Calculated properties

| formula | symmetry | case | observed | theory | remark | result |
|---|---|---|---|---|---|---|
| Ti3CN2 | C2/c, No. 15 | (010) face, 13.5 Å film | - | DFT (PBE) | - | density of states within about 0.2 eV of the Fermi energy 0.357 states/eV per atom |
| PbSn2O3 | P4/nmm, No. 129 | substitutional Bi impurity at the Sn site (site 2 of 2), 1 in 8 | - | rev-vdW-DF2 | - | ΔE_sub 1.40 eV |
| TaNbCoAl | F-43m | W substituting for Nb, 1 in 8 | - | LAK | doubtful: it includes the strain energy of another functional's geometry | ΔE_sub 0.10 eV |
| scandium monosulphide (ScS) | - | thin film exposing the (110) face, about 9 Å thick | - | DFT (PBEsol) | - | work function Φ 3.11 eV |
| W3Zr2Si4 | C2/m, No. 12 | - | - | MACE-MPA-0 (machine-learned potential) | - | highest Γ-point phonon frequency of the simulation cell 321.8 cm^-1 |
| RhCo | R-3m | neutral Co-on-Rh antisite, 32-atom cell | - | r2SCAN meta-GGA | - | density of states within about 0.4 eV of the Fermi energy 1.024 states/eV per atom; spin polarization P close to the Fermi level -58.50 %; total spin moment ms of the cell 45.24 μ_B; max. atomic spin moment ms 2.146 μ_B |
| TeSe5 | C2, No. 5 | (100) face, 15.8 Å film | - | DFT (PBEsol) | - | surface formation energy 0.37 J/m^2 |
| Sr2ZrSnO6 | P4/mbm, No. 127 | (100) face, 5.8 Å film | - | DFT (PBE) | - | mean NN distance 2.101 Å; geometric slab thickness excluding atomic radii 4.878 Å; minimum atomic pair distance r_min 1.929 Å |
| TiO2(B) | C2/m | (001) surface, 19.0 Å film | bulk TiO2 (anatase, I41/amd): smallest direct gap 3.5 eV | DFT (PBEsol) | - | calculated Eg^dir 2.735 eV |
| orthorhombic lanthanum orthotantalate | - | - | volume 13.63 Å³/atom (diffraction) | MACE-MPA-0 (machine-learned potential) | - | average volume per atom 14.1 A^3/atom |
| Ga5AlAs6 | P3m1 | neutral As vacancy (site 3 of 6), 48-atom cell, from the pure elements | - | DFT-LDA | doubtful: it includes the strain energy of another functional's geometry | formation enthalpy 3.24 eV |
| Cd2SSe | Cm, No. 8 | neutral native S interstitial, 36-atom cell, from the pure elements | - | DFT-LDA | doubtful: it includes the strain energy of another functional's geometry | formation enthalpy 0.67 eV |
| gamma-tin difluoride | - | (001) face, 10.2 Å film | - | DFT (PBE) | doubtful: it includes the strain energy of another functional's geometry | surface formation energy 0.29 J/m^2 |
| In2AlP3 | Cc, No. 9 | (010) face, 3.5 Å film | - | HSE06@PBE | - | VBM depth below vacuum 6.01 eV |
| CoNiCu2 | I-4m2 | (100) surface, 7.1 Å film | - | DFT (PBEsol) | - | density of states within about 0.2 eV of the Fermi energy 1.171 states/eV per atom; spin polarization P close to the Fermi level -73.58 %; max. atomic spin moment ms 1.795 μ_B |
| alpha-tin(II) oxide | - | - | volume 18.13 Å³/atom (296 K, diffraction) | DFT-LDA | - | average volume per atom 17.0 A^3/atom |
| MgCdTe2 | P-4m2, No. 115 | substitutional Sb impurity at the Te site, 1 in 16 | - | DFT (PBEsol) | - | lattice constant a 4.578 Å; unit-cell parameter c 6.447 Å; average bond length at the dopant site (4 nearest neighbors) 2.758 Å; relative variation of the volume per atom -0.013 % |
| rhombohedral diantimony triselenide | - | 2D sheet, 3 layers | bulk Sb2Se3 (orthorhombic, Pnma): smallest direct gap 1.17 eV (298 K) | PBE+D3 | - | calculated Eg^dir 0.296 eV |
| Fe3Ge2 | P-6m2, No. 187 | (11-20) face, 7.9 Å film | - | r2SCAN meta-GGA | - | net spin moment 1.48 μB per atom |
| TiSnO4 | I-4m2 | - | - | r2SCAN meta-GGA | - | calculated Eg 2.77 eV |
| GeSi2N4 | P21/m, No. 11 | substitutional Al impurity at the Si site (site 2 of 2), 1 in 8 | - | HSEsol | - | calculated max. energy gap near EF 4.198 eV; calculated HOMO-LUMO gap 0.000 eV; total spin moment ms of the cell 1 μ_B; max. atomic spin moment ms 0.268 μ_B |
| δ-Ni2Al3 | P-3m1 | - | formation enthalpy -282.4 kJ/mol (hexagonal, 298 K) | DFT-LDA | - | formation energy -0.67 eV per atom |
| RuTe2 | Pa-3 | - | - | r2SCAN meta-GGA | - | calculated Eg^dir 0.501 eV |
| Pt3PdGeSi3 | Pm | Al substituting for Si (next to 2 Pd, 4 Pt and 2 Si), 16.7% Al | - | DFT (PBE) | - | lattice constant a 5.665 Å; lattice parameter b 3.628 Å; unit-cell parameter c 6.116 Å; average bond length at the dopant site (8 nearest neighbors) 2.651 Å; relative variation of the volume per atom 0.234 % |